Calculated properties

* LiCoC4O4 in P-43m: r2SCAN meta-GGA volume per atom 17 Å³ per atom
* InAlN2 in Pmc21: DFT (PBEsol) volume per atom 13 Å³ per atom
* In₂CdS₄ (indium cadmium sulfide) in No. 227: SevenNet-0 (machine-learned potential) volume per atom 24 Å³ per atom [expt.: volume 22.48 Å³/atom (diffraction)]
* In2TiBr2I4 in C2/m: HSE06 hybrid DFT volume per atom 37 Å³ per atom
* CoFe3N4 in Pc: MACE-MPA-0 (machine-learned potential) volume per atom 9 Å³ per atom
* HfTaW₂Si₄ (hafnium tantalum tungsten silicide) in No. 47: DFT (PBEsol) volume per atom 15 Å³ per atom
* Ga₂BaB₂O₇ in No. 155: HSE06 hybrid DFT volume per atom 16 Å³ per atom [expt.: Ga2BaB2O7 (Cmcm): volume 12.36 Å³/atom (diffraction)]
* CdI2-type nickel dioxide, -1.5% uniaxial deformation along [0001]: PET-OMAD-S+D3(BJ) (machine-learned potential) volume per atom 10 Å³ per atom